With DFT (r2SCAN), we obtain for SrRu2As2 [I4/mmm] a unit-cell parameter a of 4.167 Å and a unit cell dimension c of 11.436 Å. Experimentally, it has a = 4.171, c = 11.184 Å (ThCr2Si2-type tetragonal, powder XRD).

Calculations on an inhibitor layer of isopropanol (bound by iPrOH → C3H7O* + ½ H2) on bare TiN(100) (1.78 nm² cell) with rev-vdW-DF2//r²SCAN+rVV10 (remark: r2SCAN+rVV10 missed its lab check on layers' densities and losses; its electronic state is in doubt) yield a reaction energy per added molecule from 3.4 to 3.9 per nm² of -1.37 eV, a reaction energy per added molecule from 3.9 to 4.5 per nm² of -1.22 eV, a reaction energy per added molecule from 4.5 to 5 per nm² of -0.90 eV and a reaction energy per added molecule from 5 to 5.6 per nm² of 0.35 eV.

Calculations on the gas-phase abstraction SiHF3 + H → SiF3 + H2 with ωB97X-D3(BJ) yield a newly formed H–H bond length in the second product of 0.76 Å and a Mayer bond order of the new H-H bond in the second product of 1.00.

With r²SCAN+rVV10, we obtain for monoclinic (P21/c) HfO2 with Ba on 3.12% of the cation sites and Nb on 6.25% of the cation sites (stress-free, one quasi-random Hf29Nb2BaO64 cell) a crystallographic density of 9.810 g cm⁻³ and an effective polar phonon wavenumber of 332 1/cm.

Calculations on Mg3Hg [R32] (r2SCAN structure) with LAK + Boltzmann transport with a constant mean free path (remark: the same calculation in r2SCAN missed its lab check; the mean Hall coefficient's sign depends on the scattering that is assumed) yield an ordinary Hall effect (OHE) coefficient in a weak a-axis magnetic field at 295 K (negative for electrons) of -0.644 ×10⁻¹⁰ m³/C, a low-field ordinary RH (295 K, H ∥ c) of -1.16 ×10⁻¹⁰ m³/C and an ordinary Hall coefficient R0 in the weak-field limit at 295 K, averaged over directions (negative for electron-like carriers) of -0.816 ×10⁻¹⁰ m³/C.

Calculations on the surface dissociation step SiH2Cl2* + * → SiHCl2* + H* on Si/Ti-terminated Ti5Si3(0001) with harmonic transition-state theory on RPBE//rev-vdW-DF2 (remark: the program warned about an electronic state; its magnetic state may differ from rev-vdW-DF2's; the saddle has no imaginary mode on a rigid slab; it probably has a faster way to split) yield a log10(k_rev/s⁻¹) at 300 °C, per site at unit coverages of 0.4.

Calculations on the removal of one surface atom as HfF4(g) on hydroxylated monoclinic HfO2(001), with 7.6 bridging OH per nm², after replacing 7.6 OH per nm² by F (1.05 nm² cell) with r²SCAN+rVV10 (remark: not checked against measurements; an upper bound) yield a removal energy at the easiest site found, with any ligands taken from the surface of 6.76 eV.

With r²SCAN+rVV10, we obtain for initially bare AlN(10-10), after replacing 1.1 N per nm² by 3 F each (A = 0.93 nm² per surface cell) a q_F from Bader charge analysis, averaged over added F with 1 Al in the first coordination shell of -0.89 e and a mean F-Al bond length for added F bonded to 1 Al of 1.660 Å.

Calculations on an O atom (neighbours Ga at 1.83 Å (which has 4 O), Zn at 1.94 Å (4 O), In at 2.06 Å (4 O); 2.85 Å from the defect) at an O vacancy (charge +1; the missing O was bonded to 1 In, 1 Ga and 1 Zn; nearest metals In at 1.7 Å, Zn at 1.9 Å, Ga at 2.7 Å, Zn at 2.9 Å and Zn at 3.6 Å) in amorphous InGaZnO4 of low density (4.75 g/cm³) with DFT (r2SCAN) (remark: not checked against measurements; a learned potential made the glass; this form is never the stable one in HSE06) yield a ¹⁷O isotropic hfcc of -45.5 MHz, a principal value of A(¹⁷O) with the smallest magnitude of -37.7 MHz, a ¹⁷O hyperfine tensor eigenvalue of second-largest magnitude of -37.8 MHz and a largest-magnitude ¹⁷O A-tensor principal component of -61.2 MHz.

With hybrid DFT (HSE06), we obtain for complex of one oxygen vacancy and 2 hydrogen atoms near the a-HfO2/a-InGaZn4O7 interface (at a depth of 0.2 Å in amorphous HfO2 from interface 1) (remark: one site in one model; a metastable level; this method missed its lab check) a defect level (+1/0) above EV of a-InGaZn4O7 of 1.27 eV.

With a collision-limit estimate on PBE0-D3(BJ), we obtain for the gas-phase reaction BeMe2 → BeMe + Me (remark: not checked against measurements) a log10 of the upper limit to the high-pressure-limit rate constant (s⁻¹) at 200 °C of -24.0, a log10 of the upper limit to the high-pressure-limit rate constant (s⁻¹) at 300 °C of -16.8 and a log10 of the upper limit to the high-pressure-limit rate constant (s⁻¹) at 400 °C of -11.7.

Calculations on the reaction [C11H19O2]* + Hf(NMe2)4 → NMe2* + [C11H19O2]Hf(NMe2)3 (Hf(NMe2)4 = tetrakis(dimethylamido)hafnium) at a full inhibitor layer of 2,2,6,6-tetramethyl-3,5-heptanedione (enol) (bound by Hthd + NH2* → C11H19O2* + NH3; 1.7 per nm²), less one molecule per cell, on amorphous Si3N4 with 4.3 NH2 and 4.3 NH per nm² (1.16 nm² cell, gas at 10 Pa) with transition-state theory on rev-vdW-DF2//r²SCAN+rVV10 (remark: not checked against measurements; from a constrained structure, not a true saddle; its edge-sharing tetrahedra may be unusually reactive; one patch of a glass that a learned potential made; other bonds change too; the final products' energy is unknown; the reference layer relaxed to a lower form; the slab has a lower form; with estimated vibrations) yield a log10(net TOF / s⁻¹) at 150 °C, without competing reactions of -57.3, a log10(net TOF / s⁻¹) at 250 °C, without competing reactions of -47.9 and a log10(net TOF / s⁻¹) at 350 °C, without competing reactions of -41.4.

Calculations on a Zn atom (bonded to 5 O at 1.94 to 2.30 Å) in amorphous In-Ga-Zn oxide (In:Ga:Zn = 10:1:1) (defect-free, quenched sample 3) with r²SCAN with semicore states (remark: such values missed their lab check; a learned potential made the glass) yield a zinc-67 quadrupolar coupling C_Q of 17.2 MHz.

Calculations on P42/nmc tetragonal Hf0.5Zr0.5O2, La on 18.8% of cation sites, compensating O vacancies on 4.69% of O sites (zero stress, one Hf13Zr13La6O61 special quasirandom structure (SQS)) with r²SCAN+rVV10 (remark: the tetragonal cell is distorted, and is tetragonal only on average; nearer to cubic than to tetragonal) yield a mean La charge state from Bader partitioning, positive for electron loss of 2.16 e, a mean Hf charge state from Bader partitioning, positive for electron loss of 2.72 e, a mean Zr charge state from Bader partitioning, positive for electron loss of 2.68 e and a mean O charge state from Bader partitioning, positive for electron loss of -1.36 e.

Calculations on (Al, Ta) co-doped rutile TiO2 with 1 Al and 1 Ta on Ti sites in 8 formula units (most stable configuration found, (110)-oriented film coherently strained on RuO2, Cm symmetry, ideal rutile axes with a ≤ b) with DFT (LDA) (remark: the same calculation in PBEsol on the r2SCAN+rVV10 structure missed its lab check; for one orientation of the dopants) yield an optical dielectric constant along the a axis of 6.64, an ε^∞_bb of 6.64 and a clamped-ion dielectric constant in the c direction of 7.42.

Calculations on Ge-for-S substitution in a freestanding 2H-phase MoS2 monolayer with rev-vdW-DF2 (remark: a lower bound, as the guest's own compounds aren't counted; not checked against measurements) yield a defect formation energy in the neutral charge state, Mo-rich limit, bulk diamond-cubic Ge as the Ge reservoir of 1.83 eV and a defect formation energy in the neutral charge state, S-rich limit, bulk diamond-cubic Ge as the Ge reservoir of 3.17 eV.

With r²SCAN + spin-orbit coupling, we obtain for hexagonal Al3 C5 Zr3 [P6_3/mmc] (r²SCAN geometry) a ρ₀λ product along a (constant mean free path approximation) of 22.4 ×10⁻¹⁶ Ω m², a ρ₀λ product along c (constant mean free path approximation) of 1430 ×10⁻¹⁶ Ω m² and a ratio λ/⟨σ⟩ of mean free path to direction-averaged conductivity (constant λ) of 33.3 ×10⁻¹⁶ Ω m².

Calculations on dicarbonyl(cyclopentadienyl)cobalt adsorbed on OH-covered Cu2O(100) (5.6 bridging OH per nm²), a model for native Cu oxide (slab cell with a surface area of 1.43 nm²) with r²SCAN+rVV10 (remark: not checked against measurements) yield a molecular adsorption energy, E(surface + molecule) − E(surface) − E(molecule) of -0.80 eV.

With DFT (r2SCAN), we obtain for interstitial B in Mo [Im-3m] (most stable site, B next to 6 Mo) (remark: rough, from a coarse k-mesh) a V_rel of 9.5 Å3.

With optB88-vdW//r²SCAN+rVV10, we obtain for the reaction [C2H5O]* + HfI4 → I* + [C2H5O]HfI3 at a full inhibitor layer of ethanol (bound by EtOH → C2H5O* + ½ H2; 6.7 per nm²), less one molecule per cell, on bare W(110) (1.48 nm² cell) (remark: not checked against measurements; a lower path may exist; from a constrained structure, not a true saddle; the reference layer relaxed to a lower form; the top may be a constrained point on the way into the layer) an ETS − E(separated reactants) of 1.45 eV.

With hybrid DFT (HSE06), we obtain for an added C atom (bonded to 1 C at 1.31 Å and 2 Si at 1.79 to 1.92 Å; 4.3 Å into the 4H-SiC from the interface at the Si face (0001) of 4H-SiC) at interstitial C (charge +1; spin moment 1 μB; 4.3 Å into the 4H-SiC from the interface at the Si face (0001) of 4H-SiC) in a stack of 4H-SiC with SiO2 films on its polar faces (remark: one small model of the interface) a net charge on C from ground-state IAO population analysis of -0.53 e.

With PBE0-D3(BJ)//ωB97X-D3(BJ), we obtain for the gas-phase dissociative ionization e⁻ + 2-C4F6 → CF3CCCF2 + F⁺ + 2 e⁻ (parent molecule: hexafluoro-2-butyne) a 0 K thermochemical threshold energy of 22.08 eV.

Calculations on the loss of SiH3O from SiH(OSiH3) to give SiH in the gas phase with CCSD(T)//ωB97X-D3(BJ) (remark: not checked against measurements) yield a bond dissociation energy at 0 K of 5.34 eV.

Calculations on [Cu(NH2OH)2(H2O)]⁺ dissolved in water (T-shaped, singlet, ligand bound by 2 amine N, protonated at O on N ×2; ligand, in any protonation state: hydroxylamine) with ωB97M-V/SMD//B3LYP-D4 with no outer waters yield a WBI of the Cu–N bond to the ligand's amino group of 0.26 and a Cu–OH₂ bond order (Wiberg) of 0.04.